Calculated properties

Task: estimate the r2SCAN result for C substituting for N (next to 4 Ga and 2 Sc) in Sc2Ga2AlN5 [C2/m, #12] (site fraction 1/15).
Answer: lattice parameter a 10.09 Å, unit-cell parameter b 3.024 Å, lattice constant c 7.476 Å, average distance from the dopant site to its 6 nearest neighbors 2.175 Å and ΔV_atom/V_atom 1.484 %

Q: What does r2SCAN give for Ba substituting for Rb in RbTlBr3 [R-3, #148] (site fraction 1/6)?
A: The lattice parameter a is 8.386 Å, the lattice constant c is 19.41 Å, the average distance from the dopant site to its 6 nearest neighbors is 3.294 Å and the ΔV_atom/V_atom is 2.298 %.

Task: estimate the r2SCAN result for Sc2GeTe [R3m, #160].
Answer: lattice parameter a 4.004 Å and lattice constant c 20.43 Å

Q: What does r2SCAN give for Rh substituting for Mn in L21 MnCo2Si (site fraction 1/8)?
A: The lattice parameter a is 5.603 Å, the average distance from the dopant site to its 8 nearest neighbors is 2.454 Å and the ΔV_atom/V_atom is 1.004 %.

Task: estimate the r2SCAN result for As substituting for P in BaPt2P [I4_1/amd, #141] (site fraction 1/8).
Answer: lattice parameter a 5.248 Å, lattice constant c 15.30 Å, average distance from the dopant site to its 4 nearest neighbors 2.439 Å and ΔV_atom/V_atom 0.690 %

Task: estimate the HSE06 result for Te substituting for I (next to 2 In, 1 Na and 3 Rb) in Rb2NaInI4 [P2/m, #10] (site fraction 1/16).
Answer: lattice parameter a 8.707 Å, unit-cell parameter b 5.007 Å, lattice constant c 8.673 Å, average distance from the dopant site to its 6 nearest neighbors 3.444 Å and ΔV_atom/V_atom -1.437 %

Q: What does HSE06 give for Rb4GaI5 [I4, #79]?
A: The lattice parameter a is 11.53 Å, the lattice constant c is 7.396 Å, the ρ_calc is 3.534 g/cm³, the average nearest-neighbor distance is 3.466 Å and the shortest interatomic distance d_min is 3.058 Å.

Task: estimate the r2SCAN result for Sc2CoSi2 [C2/m].
Answer: lattice parameter a 9.845 Å, unit-cell parameter b 3.939 Å, lattice constant c 9.410 Å and lattice angle β of the conventional cell 118.9 deg

Task: estimate the r2SCAN result for Cu substituting for Hg in MgCdHgTe3 [Cm, #8] (site fraction 1/6).
Answer: lattice parameter a 15.22 Å, unit-cell parameter b 4.586 Å, lattice constant c 6.494 Å, average distance from the dopant site to its 4 nearest neighbors 2.604 Å and ΔV_atom/V_atom -1.906 %

Q: What does r2SCAN give for TaNbAu4 [Cmmm, #65]?
A: The lattice parameter a is 4.653 Å, the unit-cell parameter b is 8.062 Å, the lattice constant c is 2.744 Å, the ρ_calc is 17.13 g/cm³, the average nearest-neighbor distance is 2.706 Å and the Nb–neighbour distance averaged over the 14 closest atoms is 2.979 Å.

Task: estimate the r2SCAN result for Y substituting for La (11-fold site) in La2CoGe2 [C2/m] (1 in 12).
Answer: lattice parameter a 11.17 Å, unit-cell parameter b 4.191 Å, lattice constant c 11.09 Å, average distance from the dopant site to its 11 nearest neighbors 3.189 Å and ΔV_atom/V_atom -1.232 %

Task: estimate the r2SCAN result for In5Al2P7 [P1, #1].
Answer: lattice parameter a 4.084 Å, unit-cell parameter b 7.074 Å and lattice constant c 12.26 Å

Task: estimate the r2SCAN result for Cu substituting for Al in Ta4AlC3 [P6_3/mmc, #194] (dopant: Cu, 25%).
Answer: lattice parameter a 3.125 Å, lattice constant c 24.01 Å, average distance from the dopant site to its 12 nearest neighbors 2.936 Å and ΔV_atom/V_atom -0.704 %

Task: estimate the r2SCAN result for FeRh4 [I4/mmm, #139] (remark: not the ground state).
Answer: lattice parameter a 2.704 Å and lattice constant c 18.51 Å

Task: estimate the r2SCAN result for La substituting for Ba in Ba2WInO6 [Fm-3m, #225] (site fraction 1/8).
Answer: lattice parameter a 8.248 Å, average distance from the dopant site to its 12 nearest neighbors 2.819 Å and ΔV_atom/V_atom -0.524 %

Task: estimate the r2SCAN result for NbGeC2 [P3m1, #156].
Answer: lattice parameter a 3.303 Å and lattice constant c 22.27 Å

Task: estimate the r2SCAN result for Si substituting for Ge in Ni5Ge3 [P6_3/mcm, #193] (site fraction 1/12).
Answer: lattice parameter a 6.829 Å, lattice constant c 4.827 Å, average distance from the dopant site to its 9 nearest neighbors 2.360 Å and ΔV_atom/V_atom -0.745 %

Task: estimate the PBEsol result for Ga substituting for Si (site 2 of 2) in SiO2 [Cc, #9] (site fraction 1/16).
Answer: lattice parameter a 5.061 Å, unit-cell parameter b 8.804 Å, lattice constant c 8.465 Å, average distance from the dopant site to its 4 nearest neighbors 1.818 Å and ΔV_atom/V_atom 2.236 %

Task: estimate the r2SCAN result for LaPdSn [P-62m].
Answer: lattice parameter a 7.696 Å, lattice constant c 4.218 Å, ρ_calc 8.382 g/cm³, average nearest-neighbor distance 2.961 Å and shortest interatomic distance d_min 2.835 Å

Q: What does r2SCAN give for Ge substituting for In (next to 1 P and 3 Sb) in In2Al3P3Sb2 [R3m] (1 in 8)?
A: The lattice parameter a is 4.167 Å, the lattice constant c is 51.35 Å, the average distance from the dopant site to its 4 nearest neighbors is 2.562 Å and the ΔV_atom/V_atom is -0.931 %.

Q: What does r2SCAN give for Ag2FeSiS4 [Pc, #7]?
A: The lattice parameter a is 6.436 Å, the unit-cell parameter b is 6.608 Å and the lattice constant c is 10.09 Å.

Q: What does r2SCAN give for Be substituting for Ga (next to 3 As and 1 P) in Ga8PAs7 [I-42m, #121] (site fraction 1/16)?
A: The lattice parameter a is 5.593 Å, the lattice constant c is 22.52 Å, the average distance from the dopant site to its 4 nearest neighbors is 2.274 Å and the ΔV_atom/V_atom is -1.749 %.

Task: estimate the r2SCAN result for Mg substituting for Ge in pyrite-type GeN2 (dopant: Mg, 25%).
Answer: lattice parameter a 4.754 Å, average distance from the dopant site to its 6 nearest neighbors 2.116 Å and ΔV_atom/V_atom 4.615 %

Experiment gives Ca4TiN4 (P-1) a = 5.976, b = 6.013, c = 8.988 Å (crystal structure determination, on the paper's own axes).
Q: What does HSE06 give for Ca4TiN4 [P-1, #2]?
A: The lattice parameter a is 5.966 Å, the unit-cell parameter b is 5.999 Å and the lattice constant c is 8.958 Å.

Task: estimate the HSE06 result for Te substituting for S (next to 4 Bi) in CsCuBi2S4 [P2_1/m, #11] (site fraction 1/16) (remark: doubtful: the cells may differ in a second way, such as a distortion that only some of them made, so their differences needn't come from the stated change).
Answer: lattice parameter a 4.166 Å, unit-cell parameter b 14.43 Å, lattice constant c 7.510 Å and ΔV_atom/V_atom 3.644 %

Task: estimate the r2SCAN result for Mo substituting for Sn in chalcopyrite ZnSnP2 [I-42d] (1 in 10).
Answer: lattice parameter a 5.632 Å, lattice constant c 11.29 Å, average distance from the dopant site to its 4 nearest neighbors 2.376 Å and ΔV_atom/V_atom -0.916 %

Task: estimate the r2SCAN result for TiVAl2 [I4/mmm, #139].
Answer: lattice parameter a 3.873 Å and lattice constant c 8.008 Å

Task: estimate the r2SCAN result for Nb substituting for Ti (site 1 of 8) in Ti2Ta [P2_1/m, #11] (site fraction 1/32).
Answer: lattice parameter a 8.587 Å, unit-cell parameter b 4.472 Å, lattice constant c 11.58 Å, average distance from the dopant site to its 14 nearest neighbors 3.038 Å and ΔV_atom/V_atom 0.047 %

Q: What does r2SCAN give for As substituting for N (next to 2 Ge) in Y2ZnGeN4 [Pm, #6] (site fraction 1/16)?
A: The lattice parameter a is 5.404 Å, the unit-cell parameter b is 3.519 Å, the lattice constant c is 6.769 Å, the average distance from the dopant site to its 2 nearest neighbors is 2.567 Å and the ΔV_atom/V_atom is 2.638 %.

Task: estimate the PBEsol result for Ag substituting for Cu (next to 4 Al, 4 Cu and 3 Ir) in Ir3Cu4Al3 [P-1, #2] (site fraction 1/12).
Answer: lattice parameter a 2.820 Å, unit-cell parameter b 5.902 Å, lattice constant c 8.723 Å, average distance from the dopant site to its 11 nearest neighbors 2.724 Å and ΔV_atom/V_atom 2.114 %

Q: What does PBEsol give for ScMnFe2C [P4/mmm]?
A: The lattice parameter a is 3.806 Å and the lattice constant c is 3.795 Å.

Task: estimate the PBEsol result for Ag substituting for Bi (site 1 of 2) in monoclinic BaBiO3 [C2/m, #12] (site fraction 1/6).
Answer: lattice parameter a 10.51 Å, unit-cell parameter b 6.065 Å, lattice constant c 6.105 Å, average distance from the dopant site to its 6 nearest neighbors 2.224 Å and ΔV_atom/V_atom -3.453 %